First-principles data

We ran PBEsol on calcium gold silicide (Ca2Au3Si) [No. 166] and found that its K0 is 94 GPa.
When MnAl (manganese aluminum) [No. 221] (+1% biaxial strain in the (111) plane) is calculated with HSE06, the calculated E_gap is 0.0 eV.
We ran r2SCAN+D3(BJ) on O (oxygen) [No. 63] (remark: without LO-TO splitting) and found that its top zone-centre optical mode is 1625 cm-1.
When the Ir-Pd compound IrPd [No. 166] is calculated with r²SCAN, the product of resistivity and electron mean free path in the ab plane is 4.845 10⁻¹⁶ Ω m² and the c-axis resistivity scaling figure of merit (ρ0λ) is 4.446 10⁻¹⁶ Ω m².
When the Zr-Cr-Cu-Ir compound Zr6Cr3CuIr2 [No. 65] is calculated with HSE06, the calculated E_gap is 0.0 eV.
When the Zr-Ni-Sn compound ZrNi4Sn [No. 216] is calculated with PBEsol, the e-ph coupling constant is 0.510 and the 300 K electron mean free path is 2.876 nm.
When cesium lithium aluminum chloride (Cs2LiAlCl6) [No. 164] is calculated with PBEsol, the electron effective mass is 0.55 m_0.
When lanthanum titanium nitride (LaTiN2) [No. 166] is calculated with AM05, the average volume per atom is 13 Å3/atom.
When ZnZrO3 [Pnma] is calculated with SevenNet-0 (machine-learned potential), the average volume per atom is 12 Å3/atom.
We ran r²SCAN on bcc tantalum and found that its average volume per atom is 18 Å3/atom. As measured, Ta (Im-3m) has a volume of 18.01 Å³/atom (diffraction).
We ran BEEF-vdW on InGeSb [No. 198] (on the lattice of AuGeSb) and found that its calculated E_gap is 0.0 eV.
When CsRbGeF4Br2 [No. 119] is calculated with PBEsol, the average volume per atom is 27 Å3/atom.